Simulation summary

As measured, C10H10F6IN2P (C2/m) has a volume of 12.51 Å³/atom (240 K, diffraction). Within r2SCAN+D4, C10H10F6IN2P (C2/m) is found to have a volume per atom of 11.8 A^3/atom.
Within DFT-r2SCAN, RbKSrCr2O8 (R3m) (+3% biaxial strain in the (0001) plane) is found to have a volume per atom of 16.1 A^3/atom.
Within rVV10, C12H12Cl4AuN2 (P-1) (under an applied pressure of 2 GPa) is found to have a volume per atom of 10.7 A^3/atom.
Within DFT-HSE06, Lu4Sn3PbO14 (R-3m) is found to have a volume per atom of 12.7 A^3/atom.
Within PET-OMAD-S (machine-learned potential), PtIrGeSi (Pm) (under biaxial strain of -1.5% in the (010) plane) is found to have a volume per atom of 14.9 A^3/atom.
CoCu3Sn4 (P-3m1) was studied in MACE-MPA-0 (machine-learned potential), where its volume per atom equals 18.7 A^3/atom.
C4Cl3CoO4Si (R3) was studied in rVV10, where its volume per atom equals 18.7 A^3/atom.
Cu5In2Sn2 (P-3m1) (under an applied pressure of 0.5 GPa) was studied in DFT-r2SCAN, where its volume per atom equals 18.9 A^3/atom.
Within HSE06+D3, ZrPt2S2Se4 (Cm) is found to have a volume per atom of 22.0 A^3/atom.
BaSrHgGe (F-43m) was studied in DFT-PBEsol, where its volume per atom equals 30.9 A^3/atom.
La2PdCuO6 (R-3) (under biaxial strain of +3% in the (0001) plane) was studied in DFT-PBEsol, where its volume per atom equals 12.4 A^3/atom.
CdTiN2 (Pna2_1) was studied in DFT-r2SCAN, where its volume per atom equals 14.0 A^3/atom.